DD-r²SCANH gives cadmium indium selenide (space group I4/m, tetragonal) a theoretical VBM–CBM gap of 2.20 eV. Measurements on CdIn2Se4 (P-42m) find a band gap of 1.55 eV (photocurrent spectral response in a photoelectrochemical cell).

optB88-vdW gives H6O2ICl (space group R3m, rhombohedral) (remark: doubtful: it relaxed to a cell whose proportions differ from the given one's by over 8%; without LO-TO splitting) a highest optical phonon frequency at Γ of 2810 cm⁻¹.

PET-OMat-S (machine-learned potential) predicts that K3YI6 (space group R-3) has a single-crystal elastic constant C44 of 8.61 GPa, a maximum zone-centre vibrational frequency of the computational cell of 150.1 cm⁻¹, a ν (Hill average) of 0.219, a polycrystalline longitudinal elastic wave velocity vl of 2.318 km s⁻¹, a polycrystalline transverse sound velocity of 1.391 km s⁻¹ and a θD^el of 124.6 K.

MVS predicts that Mg5CdO6 (space group Amm2, orthorhombic) has a theoretical smallest valence-to-conduction band gap at the same k-point of 3.263 eV.

mBJ predicts that wurtzite cadmium sulfide (under uniaxial strain of -1.5% in the [1-100] direction) has a theoretical VBM–CBM gap of 2.65 eV. Experimentally, unstrained CdS (P63mc) has a band gap of 2.42 eV.

r2SCAN predicts that B1 aluminum nitride has an E_f of -1.46 eV/atom. In experiments on AlN (hexagonal, P63mc), the formation enthalpy is -318.6 kJ/mol.

r2SCAN predicts that LaRuP (space group P4/nmm, tetragonal) has a density of states within about 0.2 eV of the Fermi energy of 0.276 states/eV per atom.

SOGGA predicts that Lu4PAsBiSb (space group P2/m) (on the lattice of Sc4PAsBiSb) has a density of states within about 0.2 eV of the Fermi energy of 0.219 states/eV per atom.

rSCAN predicts that Mg5HgO6 (space group P-3m1) (remark: doubtful: it includes the strain energy of another functional's geometry) has an E_f of -2.54 eV/atom.

PBEsol predicts that MgSn3S2Se2 (space group R3m, rhombohedral) has an atomic volume of 23.7 Å³ per atom.

r²SCAN+SOC predicts that Sc2PdCuAl4 (space group Amm2) (on the lattice of Y2PdCuAl4) has a density of states within about 0.2 eV of the Fermi energy of 0.319 states/eV per atom.

SCAN+rVV10 predicts that Na2MnSnS4 (space group I-4, tetragonal) ((001) in-plane biaxial strain of +1%) has a theoretical VBM–CBM gap of 2.12 eV. Experimentally, unstrained NaSn0.5Mn0.5S2 (alloy, trigonal, R-3m) has a band gap of 0.7 eV.

r2SCAN predicts that Mo3IrRuAl3 (space group P3m1, trigonal) has an electron-phonon resistivity at 300 K of 50.9 micro-ohm cm.

GLLB-SC predicts that AlSb (space group F-43m) (-2% biaxial strain in the (111) plane) has a theoretical smallest valence-to-conduction band gap at the same k-point of 2.564 eV. Experiment gives unstrained AlSb (F-43m) a smallest direct gap of 2.22 eV (300 K).

r2SCAN predicts that ZnGaNO (space group Pmc21) has an atomic volume of 11.7 Å³ per atom.

PBEsol gives Ti6HfAl (space group P-6m2, hexagonal) ((0001) in-plane biaxial strain of -0.5%) a density of states within about 0.2 eV of the Fermi energy of 0.896 states/eV per atom, an E_strain of 0.497 meV atom⁻¹ and a direction-averaged in-plane stress σip (positive for tension) of -1.072 GPa.

PET-OMat-S (machine-learned potential) predicts that GdCuO2 (space group P63/mmc, hexagonal) (at p = 3 GPa) (remark: without LO-TO splitting) has a highest optical phonon frequency at Γ of 720 cm⁻¹.

LDA gives AlGa4P4Sb (space group R3m, rhombohedral) a theoretical VBM–CBM gap of 0.00 eV.

MACE-MPA-0 (machine-learned potential) predicts that BaNiZn (space group P63/mmc, hexagonal) has an E_f of -0.09 eV/atom.

HISS+SOC gives rock-salt LaO (space group Fm-3m) (-1.5% biaxial strain in the (001) plane) a theoretical VBM–CBM gap of 0.00 eV. In the lab, unstrained LaO (NaCl type, Fm-3m) shows a band gap of 0 eV (metallic, no gap).

revTPSS gives ZrVGe (space group P4/nmm, tetragonal) a density of states within about 0.2 eV of the Fermi energy of 0.464 states/eV per atom.

rMS-RPBEl gives InAl3Sb2P2 (space group P3m1) an atomic volume of 26.6 Å³ per atom.

SCAN gives LiScC (space group F-43m, cubic) (under uniaxial strain of +1% in the [111] direction) a theoretical smallest valence-to-conduction band gap at the same k-point of 1.203 eV.

r2SCAN predicts that TaGe2 (space group Fddd) (remark: without LO-TO splitting) has a highest optical phonon frequency at Γ of 274 cm⁻¹.

r²SCAN+rVV10 predicts that Au2Tl2I3Br5 (space group P1, triclinic) ((001) in-plane biaxial strain of -1.5%) has a theoretical VBM–CBM gap of 0.47 eV.

v2-sregTM predicts that Ga3P2As (space group I-4m2) has a theoretical VBM–CBM gap of 1.54 eV.

r2SCAN gives CoPdCu (space group Imm2, orthorhombic) a magnetic moment per atom of 0.76 μ_B/atom.

rev-vdW-DF2 gives Bi2S2Se (space group R-3m, rhombohedral) an electron band mass of 0.16 m0.

r2SCAN gives SrPtGe3 (space group I4mm, tetragonal) a calculated density of 8.068 g/cc, a ⟨dNN⟩ of 2.665 Å, a cell length a of 4.515 Å, a length of lattice vector c of 10.11 Å and an average nearest-neighbor distance at the 17-coordinate Sr site of 3.420 Å. Measurements on it find a = 4.486, c = 10.136 Å (X-ray powder diffraction).

PBEsol predicts that Al4NAs3 (space group Amm2, orthorhombic) has an atomic volume of 19.1 Å³ per atom.

PBEsol gives A-type lutetium oxide a mean high-frequency relative permittivity of 4.632, a polarization-averaged long-wavelength refractive index of 2.152 and a signed birefringence (nε − nω) of -0.036. In experiments on Lu2O3 (Ia-3), the electronic permittivity is 4 and the refractive index is 1.91 (polycrystal, at 1060 nm, prism method).

LDA (VWN) gives Y3Cu (space group P4/mmm) a theoretical VBM–CBM gap of 0.00 eV.